Computed values

tetragonal potassium niobate, -4.5% uniaxial strain along [001], other dimensions held
functional: optB88-vdW
strain energy E<sub>s</sub>: 21.30 meV atom⁻¹
uniaxial stress (+ tensile, − compressive): -14.68 GPa

Al4 Cu1 Pt1 Zr2 [Amm2]
functional: PET-MAD-S 1.6 (machine-learned potential)
bulk elastic modulus: 126 GPa

Ga2GeSe [I-42d]
functional: HSE06
VRH shear modulus G: 35.29 GPa
Hill-averaged Young's modulus: 88.05 GPa
C<sub>11</sub>: 89.78 GPa
C<sub>12</sub>: 44.18 GPa
C<sub>13</sub>: 40.37 GPa
C<sub>33</sub>: 93.90 GPa

C6 Nb1 Ta2 V3 [P-3m1]
functional: LDA
density of states within about 0.4 eV of the Fermi energy: 0.442 states/eV per atom

Bi2 Mg2 Sr1 [P-3m1]
functional: r2SCAN
lowest zone-centre optic mode frequency (negative when imaginary): 56.36 cm⁻¹

N1 Ni2 Si2 Sr1 [I4/mmm], +1% uniaxial strain along [100]
functional: HSE06
calculated energy gap: 0.00 eV

Mg3Sb2O8 [R-3m]
functional: PBEsol
static dielectric constant ε<sub>0</sub>: 11.2

O12 Pb3 Sr4 Zr1 [P-1], -0.8% biaxial strain in the (010) plane
functional: r2SCAN
remark: without LO-TO splitting
highest phonon wavenumber at q = 0 (without LO–TO splitting): 697 cm⁻¹

Co1 Si2 W1 Zr1 [I-4m2]
functional: PBEsol+DMFT
calculated energy gap: 0.00 eV

C5 Mo4 Si1 W2 [P3m1]
functional: optB88-vdW
remark: doubtful: it includes the strain energy of another functional's geometry
formation energy from the elements: -0.15 eV/atom

Ag1 Au2 In1 [C2/m]
functional: BEEF-vdW
density of states within about 0.2 eV of the Fermi energy: 0.337 states/eV per atom
Fermi velocity averaged over the Fermi surface: 11.33 10⁵ m/s
isotropically averaged Drude plasma energy: 8.145 eV
⟨ρλ⟩ (orientational average): 9.239 10⁻¹⁶ Ω m²

C2 In1 Nb4 Se1 [P-6m2]
functional: PBEsol
C<sub>33</sub>: 298.2 GPa
C<sub>44</sub>: 119.8 GPa
polycrystalline Poisson's ratio ν (Hill average): 0.259
polycrystalline longitudinal sound velocity: 6.261 km s⁻¹
polycrystalline shear wave velocity: 3.570 km s⁻¹
θ<sub>D</sub> from elastic constants: 480.2 K

4H-zinc sulfide
functional: LDA
calculated direct gap E<sub>g</sub>,dir: 2.406 eV
experiment: band gap = 3.85 eV (4H)

tetragonal Mn<sub>3</sub>Ga, +2% uniaxial strain along [001], other dimensions held
functional: WC
density of states within about 0.2 eV of the Fermi energy: 0.748 states/eV per atom
Fermi velocity averaged over the Fermi surface: 2.917 10⁵ m/s
spin polarisation of the electronic states near the Fermi level: -57.82 %
maximum site-projected spin moment: 3.070 μB
experiment: unstrained Mn3Ga (D0_22, I4/mmm): ordered moment = 3.29 μB (for Mn, 2b site, total magnitude, tilted 21 deg from c-axis, neutron diffraction)

ordered Sn<sub>0.5</sub>Si<sub>0.25</sub>Ge<sub>0.25</sub> [Imm2]
functional: HSE12
maximum phonon frequency at Γ (simulation cell): 376.8 cm⁻¹

AlB2-type scandium diboride
functional: HSE06
density of states within about 0.4 eV of the Fermi energy: 0.223 states/eV per atom

hexagonal close-packed zinc, started as Cmcm
functional: MACE-MPA-0 (machine-learned potential)
cell volume per atom: 15.2 Å3/atom
experiment: volume = 15.21 Å³/atom (diffraction)

Al1 Ga1 O2 S2 Zn1 [C2]
functional: HSE06
d<sub>min</sub>(Al–first shell): 1.776 Å
longest Al–neighbour distance in the first coordination sphere: 1.776 Å

Cd1 Cu2 O3 [Pmmn]
functional: HSE06
density of states within about 0.4 eV of the Fermi energy: 0.203 states/eV per atom

Au1 In2 Pt1 Ti2 [P-6m2]
functional: rSCAN
density of states within about 0.2 eV of the Fermi energy: 0.762 states/eV per atom

Pd2AuCu [P4/mmm]
functional: r²SCAN-L
calculated energy gap: 0.00 eV

CuHg2AlSe4 [I-4]
functional: HSE06
cell volume per atom: 25.4 Å3/atom

WPtCd [P4/nmm], -3% biaxial strain in the (001) plane
functional: PBEsol
remark: without LO-TO splitting
highest phonon wavenumber at q = 0 (without LO–TO splitting): 225 cm⁻¹

Cu2 S2 Si1 Te1 [Imm2], at 8 GPa
functional: PBEsol
lowest zone-centre optic mode frequency (negative when imaginary): 57.16 cm⁻¹